Computed values

DFT (PBEsol) predicts that TaWMo2 (Fm-3m, No. 225) has an average DOS within approximately ±0.4 eV of the Fermi level of 0.493 states/eV per atom.
DFT (PBE) predicts that bcc Fe has a volume of 11.5 Å³ per atom. In experiments on it, the volume is 11.70 Å³/atom (8 K, diffraction).
MACE-MPA-0 (machine-learned potential) gives HfGeZrTiO8 (Pm, No. 6) a volume of 11.6 Å³ per atom.
PET-OMat-S (machine-learned potential) gives ordered ZnS0.8Se0.2 (R3m, No. 160) an elastic stiffness coefficient c44 of 27.81 GPa and a Poisson's ratio (Hill) of 0.289.